Calculated properties

Within r²SCAN, LiY2AgTe4 (P-4) is found to have a r2SCAN-calculated ε_inf of 8.56.

Within r²SCAN, BeAl2GeAs4 (I-42m) is found to have a r2SCAN-calculated ε_inf of 9.77.

Within r²SCAN, NbReO6 (P21/m) is found to have a r2SCAN-calculated ε_inf of 5.82.

Within r²SCAN, Ba3LaH9 (P3m1) is found to have a r2SCAN-calculated ε_inf of 4.04.

Sr5Ta4O15 (P-3m1) was studied in r²SCAN, where its r2SCAN-calculated ε_inf equals 4.22.

Tl2Si3O7 (P-421m) was studied in r²SCAN, where its r2SCAN-calculated ε_inf equals 3.39.

Within r²SCAN, HgCd2F6 (P3112) is found to have a r2SCAN-calculated ε_inf of 2.87.

Within r²SCAN, MgZnAl2GeTe3 (Pc) is found to have a r2SCAN-calculated ε_inf of 8.24.

Li4Cu2SbP (Pmn21) was studied in r²SCAN, where its r2SCAN-calculated ε_inf equals 8.65.

GeS (Pm) was studied in r²SCAN, where its r2SCAN-calculated ε_inf equals 11.63. Experimentally, GeS (Pnma) has an electronic permittivity of 14.8 (along c).

Within r²SCAN, Ba4Sr4Ca4H5F19 (P-42m) is found to have a r2SCAN-calculated ε_inf of 2.43.

Within r²SCAN, Sr2CuAsTe (P63/mmc) is found to have a r2SCAN-calculated ε_inf of 8.88.

Within r²SCAN, Hg9Zn11Se16S4 (I-4) is found to have a r2SCAN-calculated ε_inf of 8.21.

1T-ZrS2 was studied in r²SCAN, where its r2SCAN-calculated ε_inf equals 8.09. Experimentally, ZrS2 (P-3m1) has an electronic permittivity of 9.23 (CdI2 type, in the basal plane, 298 K, infrared reflectance).

Within r²SCAN, CuCdGaS3 (Cm) is found to have a r2SCAN-calculated ε_inf of 7.17.

Within r²SCAN, SnS (Pca21) is found to have a r2SCAN-calculated ε_inf of 9.31. In the lab, SnS (Pnma) shows an electronic permittivity of 14 (single crystal, along c, 300 K, oscillator fit to polarised far-infrared reflectivity).

Within r²SCAN, KAgCO3 (Ibca) is found to have a r2SCAN-calculated ε_inf of 3.27.

Within r²SCAN, Hg2SbF6 (P-1) is found to have a r2SCAN-calculated ε_inf of 11.57.

Within r²SCAN, Ca2NF (I41/amd) is found to have a r2SCAN-calculated ε_inf of 4.21.

Cu2BeSiTe4 (I-4) was studied in r²SCAN, where its r2SCAN-calculated ε_inf equals 10.47.

Within r²SCAN, AlTaN2 (P63mc) is found to have a r2SCAN-calculated ε_inf of 10.82.

Within r²SCAN, GeOsS (P212121) is found to have a r2SCAN-calculated ε_inf of 16.59.

Within r²SCAN, Pb2Y2O7 (Fd-3m) is found to have a r2SCAN-calculated ε_inf of 5.01.

Within r²SCAN, BeSiAs2 (Pmc21) is found to have a r2SCAN-calculated ε_inf of 9.61.